{"formula": "Li5Si2B12", "sg": "Amm2, orthorhombic", "xc": "r²SCAN", "calculated band gap [eV]": 0.00}
{"formula": "Na2Si2O5", "sg": "P21, monoclinic", "xc": "HSE06", "calculated band gap [eV]": 6.37}
{"formula": "Zr2P4O13S", "sg": "C2, monoclinic", "xc": "HSE06", "calculated band gap [eV]": 3.76}
{"formula": "Tl6Ge2O7", "sg": "P-3, trigonal", "xc": "HSE06 with spin-orbit coupling", "calculated band gap [eV]": 2.16}
{"formula": "orthorhombic GeSe", "lab value": "band gap = 1.14 eV (orthorhombic, single crystal)", "xc": "HSE06+D3", "calculated band gap [eV]": 1.38}
{"formula": "chalcopyrite MgSiP2", "lab value": "band gap = 2.03 eV (chalcopyrite, 298 K, pseudodirect, E perpendicular to c, photoconductivity)", "xc": "HSE06", "calculated band gap [eV]": 1.99}
{"formula": "antifluorite Mg2Sn", "lab value": "band gap = 0.33 eV (C1)", "xc": "r2SCANh", "calculated band gap [eV]": 0.52}
{"formula": "Sm3O4F", "sg": "R-3m", "xc": "HSE06", "remark": "4f levels left out", "calculated band gap [eV]": 5.57}
{"formula": "K7CaSc(CN2)6", "sg": "R3m, rhombohedral", "xc": "HSE06", "calculated band gap [eV]": 4.46}
{"formula": "NaAlSn5", "sg": "P1, triclinic", "xc": "HSE06", "calculated band gap [eV]": 0.84}
{"formula": "Os7Ga12Al12", "sg": "Pm-3, cubic", "xc": "HSE06", "calculated band gap [eV]": 0.45}
{"formula": "VRhGe", "sg": "F-43m, cubic", "xc": "r2SCAN+rVV10", "calculated band gap [eV]": 0.63}
{"formula": "DyLuIrAu", "sg": "F-43m", "xc": "r²SCAN", "remark": "4f levels left out", "calculated band gap [eV]": 0.00}
{"formula": "Pb3Cd2O8", "sg": "P4332, cubic", "xc": "HSE06", "calculated band gap [eV]": 1.45}
{"formula": "Na4RhH4", "sg": "I4/m, tetragonal", "xc": "r²SCAN", "calculated band gap [eV]": 0.00}
{"formula": "Cs4NiPdSbP3", "sg": "Imm2, orthorhombic", "xc": "DD-RSH-CAM with spin-orbit coupling", "calculated band gap [eV]": 1.50}